{"compound": "Cr2 Hg1 S4", "space_group": "Fd3̄m", "method": "optB86b-vdW", "heat of formation [eV atom⁻¹]": -0.61}
{"compound": "Ce1 Rh3", "space_group": "Pm3̄m", "method": "r2SCAN0", "mean atomic volume [Å³ per atom]": 15.9, "lab value": "volume = 16.28 Å³/atom (diffraction)"}
{"compound": "Cu2 Rb1 S4 V1", "space_group": "Ama2", "method": "PBEsol", "heat of formation [eV atom⁻¹]": -0.85}
{"compound": "Cs1 S2 Sb1", "space_group": "P2₁/c", "method": "r2SCAN+D3", "mean atomic volume [Å³ per atom]": 32.4, "lab value": "volume = 32.64 Å³/atom (diffraction)"}
{"compound": "Tl3PS4", "space_group": "Pnma", "method": "vdW-DF3-opt2", "unit-cell edge length a [Å]": 8.773, "b lattice parameter [Å]": 10.776, "c-axis lattice parameter [Å]": 9.015, "lab value": "a = 8.733, b = 10.849, c = 8.959 Å (diffraction, on the paper's own axes)"}
{"compound": "chalcopyrite CdSiP₂", "method": "HSE06", "K_0 [GPa]": 83, "lab value": "bulk modulus = 97 GPa (chalcopyrite)"}
{"compound": "Ga1 Ni2 V1", "space_group": "Fm3̄m", "method": "revPBE+D3", "Ni spin moment [μB]": 0.00, "V spin moment [μB]": 0.00}
{"compound": "KCu3S2", "space_group": "C2/m", "method": "PBEsol", "theoretical bandgap energy [eV]": 0.46, "lab value": "band gap = 1.46 eV (powder, UV-vis absorption)"}
{"compound": "rock salt HfN", "method": "MS2", "unit-cell edge length a [Å]": 4.505, "lab value": "a = 4.526 Å (cubic)"}
{"compound": "Ta", "space_group": "Im-3m", "method": "r2SCAN", "isotropic modulus of rigidity [GPa]": 63.6, "Young's modulus of a randomly oriented polycrystal [GPa]": 173, "effective isotropic Poisson ratio": 0.359, "C11 [GPa]": 269, "C12 [GPa]": 172, "C13 [GPa]": 172, "lab value": "shear modulus = 69.2 GPa (bcc), Young's modulus = 190 GPa (bcc, 293 K), Poisson's ratio = 0.34 (polycrystal, annealed, commercial purity), C11 = 267 GPa (bcc, single crystal, 298 K), C12 = 157.4 GPa (single crystal, 300 K)"}
{"compound": "A15 Zr₃Au", "method": "MS2", "mean atomic volume [Å³ per atom]": 20.6, "lab value": "volume = 20.64 Å³/atom (diffraction)"}
{"compound": "wurtzite CdS", "space_group": "P63mc", "system": "on the r2SCAN+D4 structure", "method": "r2SCAN", "remark": "of the electrons alone, at long wavelengths", "optical index n": 2.32, "birefringence δ": 0.0143, "lab value": "refractive index = 2.32, size of the birefringence = 0.018 (single crystal, at 650 nm)"}